First-principles data

SrZrRu6Si4 [P6/mmm, no. 191], at 2 GPa by PBE → density of electronic states g(E) within roughly 0.4 eV on either side of the Fermi level 0.829 states/eV per atom
NaPtCoF6 [P42nm] by r2SCAN → net magnetization 0.22 Bohr magnetons per atom
Ta [Fm-3m, no. 225] by PBEsol → atomic volume 18.2 Å³ per atom [observed: Ta (P-421m): volume 18.41 Å³/atom (diffraction)]
RbYOTe [Pmm2, no. 25] by PBEsol → formation enthalpy -1.79 eV per atom
GeZr2O6 [C222] by MACE-MPA-0 (machine-learned potential) → formation enthalpy -2.75 eV per atom
NbWS4 [Cm, no. 8] by rev-vdW-DF2 → density of electronic states g(E) within roughly 0.2 eV on either side of the Fermi level 0.458 states/eV per atom
MnFePtNi5 [P4/mmm] by LDA → net magnetization 1.16 Bohr magnetons per atom
Ba2BiTaO6 [Pmm2], +2% uniaxial strain along [001] by HSE06@PBE → computed bandgap energy 3.03 eV [observed: Ba2BiTaO6 (R-3): band gap 3.2 eV (film, 40 nm, optical absorption)]
Li2AuSn [F-43m, no. 216], at 5 GPa by LDA → density of electronic states g(E) within roughly 0.2 eV on either side of the Fermi level 0.239 states/eV per atom, average electron speed at the Fermi level 10.84 10⁵ m/s
Ca6HfO8 [Fm-3m, no. 225] by PBEsol → computed smallest direct gap 4.076 eV
HfZrSe10, sheet by PBEsol (remark: doubtful) → workfunction 5.00 eV
CoPdNi2Ge4 [Pm, no. 6] by PBEsol → formation enthalpy -0.38 eV per atom
MnGeCl6 [R3, no. 146] by rev-vdW-DF2 → atomic volume 23.6 Å³ per atom
Pb3Si5 [P3m1, no. 156] by PBE → density of electronic states g(E) within roughly 0.2 eV on either side of the Fermi level 0.261 states/eV per atom
NbAs2 [I4/mmm, no. 139] by PBEsol → B0 154 GPa
Ba10InAl10Bi [Pmm2], +0.8% biaxial strain in the (001) plane by SevenNet-l3i5 (machine-learned potential) → atomic volume 33.3 Å³ per atom
Ir2PtRuSi4 [Pm] by LDA (remark: doubtful: it includes the strain energy of another functional's geometry) → formation enthalpy -0.73 eV per atom
stannite Cu2CdSnTe4, -1.2% biaxial strain in the (001) plane by PBEsol → E(ε) − E(0) 1.558 meV atom⁻¹, mean biaxial stress (tension positive) -0.692 GPa
In3GaS6 [R3] by MACE-MPA-0 (machine-learned potential) → B0 77 GPa
ScGaSi2O7 [C2, no. 5] by PBE → electron band mass 0.66 m₀
Sn2Si2CGe3 [R3m, no. 160] by PET-OMat-S (machine-learned potential) → C44 32.13 GPa, Poisson's ratio νH in the Hill approximation 0.375, empirically estimated Vickers hardness 2.452 GPa
Ba2PCl [R-3m, no. 166] by PET-OMat-S (machine-learned potential) → wavenumber of the lowest-lying optical phonon at the Brillouin zone centre (negative if imaginary) 69.27 1/cm
ordered Si0.5Ge0.5 [I-4m2, no. 119], -2.4% biaxial strain in the (001) plane by PBE (remark: without LO-TO splitting) → highest-frequency Γ mode without LO–TO splitting 482 1/cm [observed: Si0.5Ge0.5 (diamond-type random alloy, Fd-3m): highest zone-centre phonon 490 cm⁻¹ (film, 300 K, Raman scattering)]
Pb3SnHf2O9 [P4/mmm] by PBEsol → ρ 9.941 g/cc, ⟨dNN⟩ 2.212 angstrom, cell parameter a 4.113 angstrom, lattice parameter c 12.26 angstrom, mean bond length between the Hf site and its 6 nearest neighbours 2.056 angstrom
As3In2GaSe6Te3, sheet by HSE06 (remark: doubtful) → E_vac − E_CBM 4.08 eV
cubic BaTiO3 [Pm-3m], -2.4% biaxial strain in the (001) plane, other dimensions held by LDA → mh* (harmonic average over directions) 1.058 m₀, E(ε) − E(0) 22.86 meV atom⁻¹, mean biaxial stress (tension positive) -13.15 GPa
Sc2PdIn [F-43m, no. 216] by MACE-MPA-0 (machine-learned potential) → GH 24.82 GPa, E_VRH 67.65 GPa, C11 94.12 GPa, C12 76.15 GPa, C44 47.58 GPa, Poisson's ratio νH in the Hill approximation 0.363
Na4FeO3 [Cc, no. 9], +2% uniaxial strain along [001] by r2SCAN → atomic volume 14.8 Å³ per atom [observed: unstrained Na4FeO3 (Cc): volume 14.99 Å³/atom (diffraction)]
TaPbS2 [P63/mmc] by RPBE (remark: doubtful: it includes the strain energy of another functional's geometry) → formation enthalpy -0.80 eV per atom
NiAs-type CrTe, +2.4% biaxial strain in the (11-20) plane by r2SCAN → net magnetization 2.00 Bohr magnetons per atom [observed: unstrained CrTe (B8_1 (NiAs type), P63/mmc): saturation moment per atom 1.23 μB (given as 2S)]
SnGe2Se2Te [P3m1, no. 156], +1.5% uniaxial strain along [11-20], other dimensions held by PBE → ⟨dNN⟩ 2.803 angstrom, d_min(Te–first shell) 2.847 angstrom, maximum first-shell bond length around tellurium 2.854 angstrom
InAl3N4 [Cm], -3% uniaxial strain along [010] by PBEsol → E(ε) − E(0) 9.164 meV atom⁻¹, uniaxial stress σ (positive in tension) -8.431 GPa